Q: What does r2SCAN give for RhIr₂Te₆ in #12?
A: The Vzz(Ir) is -10.4 ×10²¹ V/m², the ηQ(Ir) is 0.67, the Ir quadrupolar coupling magnitude is 205 MHz and the highest ν_NQR(Ir) is 110 MHz.

Q: What does r²SCAN+rVV10 with HSE06 band edges give for F4̄3m BeS (110) on I4/mmm Bi₂O₂Se (103)?
A: The CBO (BeS relative to Bi₂O₂Se) is 2.81 eV.

Q: What does r2SCAN give for gold-197 Mössbauer spectra of Rb₈Au₂HgO in #2?
A: The quadrupole splitting (QS) at the Au site is -1.46 mm/s, the Vzz(Au) is -13.6 ×10²¹ V/m² and the ηQ(Au) is 0.24.

Q: What does r²SCAN with HSE06 band edges give for interstitial gallium in Sr₃Ga₂O₆ in #139 (remark: further charges may be stable)?
A: The Ec − ε(3+/+) is 0.28 eV.

Q: What does r2SCAN give for Fe₂TiO₅ in #15?
A: The Neel temperature is 505 K, the mean-field critical temperature is 781 K, the paramagnetic Curie temperature θp is -760 K, the magnon energy bandwidth is 89 meV, the largest spin-wave velocity is 28 km s⁻¹ and the lowest magnon velocity is 19 km s⁻¹.

Measurements on CsCuZrS3 (Cmcm) find a band gap of 1.42 eV (diffuse reflectance).
Q: What does G0W0@HSE06 give for CsCuZrS₃ in #63 (with r2SCAN cell and atomic positions)?
A: The calculated band-gap energy is 1.9 eV.

Q: What does r²SCAN with HSE06 band edges give for interstitial aluminum in AlAs?
A: The ε(3+/+) − Ev is 0.86 eV and the Ec − ε(3+/+) is 1.23 eV.

Q: What does r²SCAN with HSE06 band edges give for tungsten substituting for indium in ZnInGaO₄ in #160 (under the most favorable growth conditions for the defect) (remark: further charges may be stable)?
A: The formation energy for EF in the middle of the band gap is -1.60 eV.

Q: What does r²SCAN with spin–orbit coupling give for LaAuGe in #186 (remark: The undoped crystal's own electrons and holes change the coefficient by 10 μV/K or more up to 10²⁰ per cm³ at 300 K, up to 10²⁰ at 600 K and up to 10²¹ at 900 K, and the second set's often at heavier doping and lower temperature too. Those values, of which some even have their sign reversed, hang on the overlap, and on giving electrons and holes the same relaxation time. r2SCAN can close a real gap)?
A: The intrinsic S at 600 K is -8 μV/K.

Q: What does r2SCAN give for gold-197 Mössbauer spectra of AuAlBi in #129?
A: The quadrupole splitting (QS) at the Au site is -0.16 mm/s, the Vzz(Au) is -1.55 ×10²¹ V/m² and the ηQ(Au) is 0.00.

Task: estimate the r2SCAN result for Y₂PtAu₃Al₄ in #115.
Answer: Vzz(Pt) -8.72 ×10²¹ V/m² and ηQ(Pt) 0.00

Q: What does HSE06 with spin–orbit coupling give for BaAsS2 in P21/c?
A: The intrinsic S at 900 K is -336 μV/K.

Q: What does r2SCAN give for BaBiAsO₆ in #149?
A: The square root of the c-axis mean-square displacement (MSD) of O at 298 K is 0.102 Å and the u_rms of O perpendicular to c at 298 K is 0.094 Å.

Task: estimate the r2SCAN result for Sr₅Si₂Sb in #140.
Answer: closest Si–Si contact distance 2.55 Å, minimum Sr–Si interatomic distance 3.23 Å and minimum Sr–Sb interatomic distance 3.51 Å

Q: What does r²SCAN with spin–orbit coupling give for YTaFe2 in P4/mmm?
A: The Y orbital moment for magnetization along the c axis is 0.003 μB, the Ta orbital moment for magnetization along the c axis is -0.014 μB, the μ_orb of Y (spins ∥ [110]) is 0.003 μB and the μ_orb of Ta (spins ∥ [110]) is -0.002 μB.

Task: estimate the r2SCAN result for a complex of chlorine substituting for oxygen and hafnium substituting for aluminum in alpha-Al₂O₃ in #167 (remark: the host may rearrange around Cl_O–Hf_Al(-2); the host may rearrange around Cl_O(-1)).
Answer: association energy ((Cl_O–Hf_Al)²⁻ formed from Cl_O⁻ + Hf_Al⁻, energy cost of separating the pair) 1.81 eV

Q: What does r2SCAN give for UPd₂Al₃ in #191?
A: The second-order elastic constant C11 is 218 GPa, the second-order elastic constant C12 is 75.4 GPa, the second-order elastic constant C13 is 72.1 GPa, the second-order elastic constant C33 is 256 GPa and the second-order elastic constant C44 is 71.5 GPa.

Q: What does HSE06 with spin–orbit coupling give for Ba₂ZnAsN in #11?
A: The Seebeck coefficient S (undoped, DOS scattering, 600 K) is 843 μV/K.

Task: estimate the r²SCAN with spin–orbit coupling result for V₂MnPd₉ in #123.
Answer: V orbital moment for magnetization along the c axis 0.002 μB, Mn orbital moment for magnetization along the c axis 0.014 μB, orbital moment of V for a-axis magnetisation 0.009 μB and orbital moment of Mn for a-axis magnetisation 0.013 μB

Q: What does r²SCAN with HSE06 band edges give for manganese substituting for scandium in Sc₂S₃ in #70 (Wyckoff position 16g (0.12, 0.12, 0.04), chemical potential limit giving the lowest defect formation energy)?
A: The charge-state +1 formation energy (EF at the VB maximum) is -0.21 eV and the charge-state 0 formation energy (EF at the VB maximum) is 0.49 eV.

Q: What does r2SCAN give for BiTiSbO₆ in #149 (calculated at 300 K)?
A: The four-phonon percentage of the total scattering rate of heat-carrying phonons is 20 and the 100 × κC/(κP + κC) is 25.

Task: estimate the r²SCAN with spin–orbit coupling result for electron carriers in Cu(C₄H₄N₂)(SCN) in #4 (remark: The undoped crystal's own electrons and holes change the coefficient by 10 μV/K or more up to 10¹⁸ per cm³ at 900 K, and the second set's often at heavier doping and lower temperature too. Those values hang on the gap, and on giving electrons and holes the same relaxation time. r2SCAN usually makes a gap too narrow. HSE06 gives these bands a gap of 2.49 eV; The electrons are so heavy that they may hop rather than move in bands, which the calculation assumes).
Answer: highest power factor normalised by the relaxation time at room temperature 5.9 ×10¹⁰ W/(m K² s), highest power factor normalised by the relaxation time at 600 K 5.0 ×10¹⁰ W/(m K² s) and highest power factor normalised by the relaxation time at 900 K 3.8 ×10¹⁰ W/(m K² s)

Q: What does r²SCAN with dielectric-dependent hybrid r²SCAN band edges give for the epitaxial BaTiO₃/Ge (001) heterojunction, with 0 added O atoms (remark: this method failed its lab check)?
A: The hole tunneling barrier is 3.08 eV and the internal photoemission threshold is 1.02 eV.

Q: What does r²SCAN+rVV10 give for FrRbAu₄P₂ in #119?
A: The Vzz(Au) is -61.4 ×10²¹ V/m², the ηQ(Au) is 0.41, the Au quadrupolar coupling magnitude is 811 MHz and the highest ν_NQR(Au) is 417 MHz.

Task: estimate the r²SCAN with HSE06 band edges result for potassium substituting for barium in BaHf₂O₅ in #12 (2a site (0, 0, 0), most favorable growth conditions for the defect) (remark: further charges may be stable).
Answer: formation energy for EF in the middle of the band gap -0.78 eV

Task: estimate the r²SCAN with HSE06 band edges result for the aluminum interstitial in anatase (TiO₂) (remark: further charges may be stable).
Answer: ε(2+/+) − Ev 3.62 eV and ε(+/0) − Ev 3.63 eV

Q: What does HSE06 give for an arsenic antisite on the zinc site in chalcopyrite ZnGeAs₂ (remark: further charges may be stable)?
A: The ε(2+/+) − Ev is 0.19 eV, the Ec − ε(2+/+) is 0.85 eV, the ε(+/-) − Ev is 0.97 eV and the Ec − ε(+/-) is 0.07 eV.

Task: estimate the r²SCAN with spin–orbit coupling result for Mn3CoIr12 in P4/mmm.
Answer: Co orbital moment for magnetization along the c axis 0.061 μB and μ_orb of Co (spins ∥ [110]) 0.049 μB

Q: What does r²SCAN+rVV10 give for BaYAuSe₃ in #63?
A: The Vzz(Au) is -8.34 ×10²¹ V/m², the ηQ(Au) is 0.92, the Au quadrupolar coupling magnitude is 110 MHz and the highest ν_NQR(Au) is 62.5 MHz.

Q: What does r²SCAN+rVV10 with HSE06 band edges give for I4̄ Hg₂GeSe₄ (001) on Fm3̄m PbS (100) (remark: this method missed its lab check)?
A: The CBO (Hg₂GeSe₄ relative to PbS) is -0.27 eV.

Q: What does HSE06 with spin–orbit coupling give for FeOCl-type ZrNI?
A: The Seebeck coefficient S (undoped, DOS scattering, 900 K) is -328 μV/K.

Task: estimate the r2SCAN result for La₂Ir₂Si₂B in #12.
Answer: Ir quadrupolar coupling magnitude 124 MHz and highest ν_NQR(Ir) 71.0 MHz